Simulation summary

| crystal | symmetry | case | theory | remark | result | measured |
|---|---|---|---|---|---|---|
| Sn₃Ge₄C₃ | No. 8 | - | DFT-PBE | - | formation energy 0.6 eV per atom | - |
| ZrSrBaO₄ | No. 63 | - | rigid-ion Morse (force field) | - | volume 16 Å³ per atom | - |
| bismuth oxyselenide (101) | No. 139 | d_slab = 11.1 Å | DFT-PBEsol | - | electron affinity 3.3 eV | - |
| Ni3Ti-type Pd₃Hf | - | neutral hafnium vacancy (site 2 of 2), hafnium-rich, 32 atoms/cell | DFT (r2SCAN) | - | formation energy 5.2 eV | - |
| ZrSi2-type hafnium digermanide (001) | - | d_slab = 3.8 Å | DFT (r2SCAN) | - | mean distance to the nearest neighbour 2.595 Å; distance between the film's outermost nuclei 2.365 Å; shortest distance between two atoms 2.490 Å | - |
| 1T-SnSe2 | P-3m1 | - | DFT (LDA) | - | volume 25 Å³ per atom | volume 25.74 Å³/atom (diffraction) |
| zinc monosulfide | No. 160 | - | DFT (LDA) | - | lattice constant a 3.734 Å; lattice constant c 27.55 Å | a = 3.82, c = 28.08 Å (9R) |
| CoRuTaTi | No. 99 | - | DFT-PBEsol | - | density of states within about 0.2 eV of the Fermi level 0.888 states/eV per atom; mean Fermi velocity 2.901 10⁵ m/s; spin polarisation near the Fermi level 2.81 %; largest spin moment on one atom 1.070 μB | - |
| CdI2-type platinum(IV) selenide | - | iodine-for-selenium substitution, 1 out of 18 | DFT-PBE | - | density of states within about 0.4 eV of the Fermi level 0.295 states/eV per atom | - |
| A15 SnZr₃ | No. 223 | germanium-for-tin substitution, 25% Ge doping | vdW-DF-cx | - | density of states within about 0.4 eV of the Fermi level 1.213 states/eV per atom | - |
| Cd₂PI (112̄0) | No. 156 | d_slab = 10.9 Å | HSE06@PBE | - | calculated band gap 1.7 eV | - |
| Zr₂HfN₃ | No. 164 | - | DFT (r2SCAN) | - | lattice constant a 3.223 Å; lattice constant c 7.927 Å | - |
| Au₃LiRb₂ | No. 164 | - | PET-MAD-S 1.6 (machine-learned potential) | doubtful: the cell and its end members may not have kept one structure | energy of mixing from RbAu and LiAu in the Pm-3m structure 43.92 meV/atom | - |
| rutile MoO2 | P42/mnm | (001) surface, 4.0 Å film | DFT-PBEsol | - | density of states within about 0.2 eV of the Fermi level 0.283 states/eV per atom | - |
| Hf2CSn MAX phase | P63/mmc | O substituting for C, 1 in 8 | AM05 | - | density of states within about 0.4 eV of the Fermi level 0.349 states/eV per atom | - |
| Sc₃Y₂N₅ | No. 166 | neutral yttrium vacancy, supercell of 30 atoms | DFT-PBEsol | - | mean outward shift of the defect site's first shell of neighbours 0.169 Å; largest shift of a host atom 0.175 Å | - |